## SnCSi2O8 (P3m1), P = 1.5 GPa
DFT (PBEsol) results
average volume per atom: 17 Å³/atom

## rhombohedral Ni3S2
DFT (PBEsol) results
calculated bandgap energy: 0.0 eV
observed: band gap 0 eV (a metal, no gap)

## WS2 (P6_3/mmc), -2.4% equibiaxial strain in (0001)
r²SCAN+D3(BJ)-ATM results
remark: without LO-TO splitting
ω_max(Γ): 454 cm-1
observed: WS2 (P63/mmc): highest zone-centre phonon 438 cm⁻¹ (at 300 K, by infrared reflectance, on a pressed pellet)

## Ni4SiGe3 (Pmn21), +1.5% uniaxial strain along [001]
WC results
density of electronic states g(E) within roughly 0.4 eV on either side of the Fermi level: 0.326 states/eV per atom

## SrMn4InO7 (Cmc2_1)
r2SCAN meta-GGA results
total magnetic moment per atom: 0.0 μB/atom

## ordered ZrGe0.5Si0.5S (P-4m2)
DFT (PBEsol) results
average volume per atom: 17 Å³/atom

## Sn2Ge2SSe3 (Pm)
HSE06@PBE results
calculated bandgap energy: 1.1 eV

## ordered TiSi0.5Ge0.5 (Pmmm), +2.4% equibiaxial strain in (100)
r2SCAN meta-GGA results
density of electronic states g(E) within roughly 0.2 eV on either side of the Fermi level: 0.568 states/eV per atom
E_strained − E_unstrained: 10.89 meV/atom
average in-plane stress (σxx + σyy)/2 (tensile > 0): 4.452 GPa

## ordered CdS0.5Se0.5 (R3m)
Stillinger-Weber (force field) results
average volume per atom: 26 Å³/atom

## fluorite ZrO2
r2SCAN meta-GGA results
a-axis length: 5.089 Å
ρ: 6.209 g/cc
mean nearest-neighbour distance: 2.204 Å
observed: a = 5.08 Å (fluorite), density 6.09 g/cm³ (cubic fluorite)

## W3MoO12 (I4mm), -2.4% uniaxial strain along [110]
r2SCAN meta-GGA results
CBM effective mass: 0.27 m0

## Nb2CrSe4 (C2/m), under uniaxial strain of +1% in the [100] direction
DFT (PBEsol) results
remark: doubtful
density of electronic states g(E) within roughly 0.2 eV on either side of the Fermi level: 0.861 states/eV per atom
E_strained − E_unstrained: 0.789 meV/atom
σ_uniaxial (tensile > 0): 1.498 GPa